DFT results

formula  space group  system  lab value  functional  remark  result
Mg2CdZnSe4  P-4m2  -  -  MACE-MPA-0 (machine-learned potential)  -  isotropic shear modulus μ (Hill approximation) 17.82 GPa; VRH-averaged elastic modulus E 47.38 GPa; stiffness matrix element C11 76.14 GPa; stiffness matrix element C12 23.04 GPa; stiffness matrix element C13 39.44 GPa; stiffness matrix element C33 60.08 GPa
Mn5Si  Cmmm  -  -  MS-B86bl  doubtful: it includes the strain energy of another functional's geometry  ΔE_f -0.1 eV atom⁻¹
Ti3Te  Pm-3n  -  -  HSE06 hybrid DFT  -  D(E) averaged from about 0.2 eV below to about 0.2 eV above E_F 1.019 states/eV per atom
Rb2PdF6  P-3m1  -  Rb2PdF6 (Fm-3m): volume 17.48 Å³/atom (diffraction)  r2SCAN+D3(BJ)  -  cell volume per atom 16 Å³/atom
Sn2TiSiO6  R3  in the unit cell of Sn2HfSiO6  -  r2SCAN+rVV10  without LO-TO splitting  highest optical phonon frequency at Γ 707 1/cm
ordered PtSi0.75Ge0.25  Pm  -3% [001] uniaxial strain  -  HISS+SOC  -  cell volume per atom 15 Å³/atom
SrBaNI  P-3m1  -  -  vdW-DF-cx  -  ΔE_f -1.6 eV atom⁻¹
BaSe2S  P-421m  -1% uniaxial strain along [100]  -  HSE06 hybrid DFT  -  cell volume per atom 28 Å³/atom
tantalum trialuminide (TaAl3)  P4/mmm  -  -  OFR2  -  average electron speed at the Fermi level 6.241 10⁵ m/s
Sr4MgTe5  I4/mmm  -  -  r2SCAN+rVV10  -  electron effective mass 0.37 mₑ
Sc2HfN3  P-3m1  -  -  rMS-RPBEl  -  ΔE_f -1.8 eV atom⁻¹
ordered Cs0.5K0.5InO  Cm  sheared by +1.2% between the [001] and [010] axes  -  optB88-vdW  -  E_strain 0.215 meV per atom; tangential stress 0.214 GPa
In2TeMoO8  Cmmm  -  -  GGA-PBEsol  doubtful  wavenumber of the lowest-lying optical phonon at the Brillouin zone centre (negative if imaginary) -370.1 1/cm
Cs2MgI2Cl2  I4/mmm  -2.25% [100] uniaxial strain  -  r2SCAN meta-GGA  without LO-TO splitting  highest optical phonon frequency at Γ 214 1/cm
ordered Sn0.125Si0.375Ge0.5  P3m1  under 1.5 GPa  -  GGA-PBEsol  -  wavenumber of the lowest-lying optical phonon at the Brillouin zone centre (negative if imaginary) 42.44 1/cm
Pt3In  Cmmm  -  -  rev-vdW-DF2  -  D(E) averaged from about 0.2 eV below to about 0.2 eV above E_F 0.553 states/eV per atom; average electron speed at the Fermi level 4.198 10⁵ m/s